Benchmark for C2H10Cr2N2O7 (C2/c)

### Volume
| source | value | notes |
|---|---|---|
| r2SCAN+U+rVV10 | 8.85 Å³/atom | calculated |
| lab | 9.43 Å³/atom | 293 K, diffraction |